DFT results

trigonal InCu$_2$AlO$_4$(11$\bar{2}$0) surface in #164 (7.8 Å film) was studied in DFT (PBE), where its computed smallest direct gap equals 0.306 eV. Within HSE06@PBE, a 2D form of hexagonal In$_2$SbI in #186 (1 layer) is found to have a computed smallest direct gap of 1.433 eV. rhombohedral Al$_2$GaIn$_2$As$_5$ in #160 was studied in DFT-LDA (remark: doubtful: the gap is so narrow that the bands may be crossed or inverted), where its computed smallest direct gap equals 0.092 eV. Within HSE03, tetragonal In$_3$P$_2$As(100) surface in #119 (4.3 Å film) is found to have a computed smallest direct gap of 2.177 eV. rutile-type silicon(IV) oxide(110) surface (14.8 Å film) was studied in WC, where its computed smallest direct gap equals 3.853 eV. When bulk SiO2 (P42/mnm) is measured, the optical gap is 8.75 eV (single crystal, 290 K, optical absorption threshold). monoclinic ThBaTe$_4$(110) surface in #12 (11.4 Å film) was studied in r²SCAN+D4, where its computed smallest direct gap equals 1.506 eV. rock-salt strontium monotelluride(110) surface (14.0 Å film) was studied in DFT (PBE), where its computed smallest direct gap equals 1.483 eV. In experiments on bulk SrTe (Fm-3m), the smallest direct gap is 3.6 eV (optical spectroscopy). Within DFT (PBEsol), orthorhombic Zn$_2$SrBaO$_2$S$_2$ in #38 is found to have a computed smallest direct gap of 2.368 eV. The (111) surface of vacancy-ordered double perovskite Rb2SnBr6 in Fm-3m (6.1 Å film) was studied in PBE0@PBE, where its computed smallest direct gap equals 3.614 eV. A sheet of PbBrI in P3m1 (2 layers) was studied in HSE06@PBE, where its computed smallest direct gap equals 3.310 eV. Within hybrid DFT (HSE06), cubic magnesium monoxide in #225 is found to have a computed smallest direct gap of 6.172 eV. As measured, it has a band gap of 7.8 eV (direct). trigonal SiGe(11$\bar{2}$0) surface in #156 (7.9 Å film, hydrogen-capped) was studied in rev-vdW-DF2, where its computed smallest direct gap equals 1.346 eV. monoclinic Bi$_2$Sb$_2$S$_3$Te$_3$ in #8 was studied in hybrid DFT (HSE06), where its computed smallest direct gap equals 0.339 eV. Within DFT (r2SCAN), rhombohedral LaNaOSe(11$\bar{2}$0) surface in #160 (8.0 Å film) is found to have a computed smallest direct gap of 2.859 eV. Within DFT (PBE), BSb in F-43m is found to have a computed smallest direct gap of 2.429 eV. 1T-HfS2 in P-3m1 was studied in HSE06@PBE, where its computed smallest direct gap equals 2.814 eV. A 2D form of monoclinic TiHf$_2$S$_6$ in #12 (2 layers) was studied in WC, where its computed smallest direct gap equals 0.493 eV. Within DFT (PBEsol), the (11-20) surface of Ga2NP in P3m1 (7.0 Å film) is found to have a computed smallest direct gap of 1.090 eV. A 2D form of rhombohedral B$_4$N$_3$P in #166 (3 layers) was studied in HSE06@PBE, where its computed smallest direct gap equals 4.181 eV. Within PBEsol+D3(BJ), a sheet of BiInTe3 in C2/m (2 layers) (remark: doubtful: the gap is so narrow that the bands may be crossed or inverted) is found to have a computed smallest direct gap of 0.418 eV. The (11-20) surface of MgHgZnTe3 in P3m1 (9.0 Å film) was studied in PBE+D3(BJ), where its computed smallest direct gap equals 1.526 eV. A 2D form of monoclinic Bi$_2$YSbS$_6$ in #8 (1 layer) was studied in PBE+rVV10L, where its computed smallest direct gap equals 1.593 eV. Within HSE06@PBE, monoclinic HgCd$_2$Mg$_2$TeSe$_4$(100) surface in #5 (19.4 Å film) (remark: doubtful: the cells may differ in a second way, such as a distortion that only some of them made, so their differences needn't come from the stated change) is found to have a computed smallest direct gap of 1.777 eV. rhombohedral AlGaO$_3$ in #161 was studied in HSE06@PBE, where its computed smallest direct gap equals 5.758 eV. In experiments on AlGaO3 (alloy, R-3c), the band gap is 6.45 eV (film, XPS energy-loss onset).